DFT results

Crystal & Space group & System & lab value & Theory & Calculated energy gap [eV] \\
\hline
InGa5AsBi5 & P3m1 & - & - & PBEsol & 0.00 \\
BiInSnTe4 & - & 2D sheet, +1% uniaxial strain along a shortest lattice vector & - & AM05 & 0.30 \\
ZrPt4S7Se3 & P3m1 & +1.6% biaxial strain in the (0001) plane & - & MN12-SX & 0.37 \\
Sn4Cd2Se5Te & P3m1 & on the lattice of Pb2Sn4Se5Te & - & PBEsol & 0.00 \\
HgCs2Se2 & C2/m & - & HgCs2Se2 (Pbam): optical gap 3.0 eV (at an unstated temperature, by diffuse reflectance, on a powder) & GW (G0W0 from HSE06) & 3.55 \\
PbSi7C3Ge5 & R3m & - & - & GFN1-xTB (tight binding) & 0.00 \\
LiNaGeTeO6 & R3 & +1% biaxial strain in the (0001) plane & - & GW (G0W0 from r2SCAN) & 6.01 \\
Na2LiFeH6 & P-3m1 & spins 120° spiral & - & PBEsol & 0.00 \\
GaCuBe2Te4 & I-42m & - & - & TASK & 1.39 \\
In3N2Sb & P31m & - & - & vdW-DF-C09 & 0.00 \\
Al4Ir6Rh3Ag3 & Cm & at 4 GPa & - & r2SCAN & 0.00 \\
In2Ti6N & P-3m1 & - & - & PBEsol+DMFT & 0.00 \\
VTiGe & I4/mmm & +6.75% shear strain between [100] and [001] & - & r2SCAN-L & 0.00 \\
W2Si3C5 & Imm2 & -1.5% uniaxial strain along [010] & - & r2SCAN & 0.00 \\
C14H16N2O6 & P-1 & at 4 GPa & - & DD-r2SCANH & 3.03 \\
Sb3Se4 & R-3m & -1.2% uniaxial strain along [11-20] & - & HSE06+D3(BJ) & 0.00 \\
SnZrTe10 & Amm2 & at 2 GPa & - & MS-B86bl & 0.00 \\
CaAg6Ge2 & P4/mmm & +2% biaxial strain in the (001) plane, other dimensions held & - & HSE06 & 0.00 \\
GaIn7Sb5As3 & P3m1 & - & - & HSE12s & 0.00 \\
AgCo3Ru & R3m & at 8 GPa & - & LDA & 0.00 \\
Ga6AuCa & P4/mmm & - & - & vdW-DF3-opt2 & 0.00 \\
ordered Nb2W2.5Mo0.5 & P4/mmm & -2.4% uniaxial strain along [100] & - & r2SCAN & 0.00 \\
C2F6Hg2O6S2 & P-1 & at 1.5 GPa & - & HSE06+D3 & 4.88 \\
SnH2F2 & C2/c & - & - & DD-RSH-CAM & 8.37 \\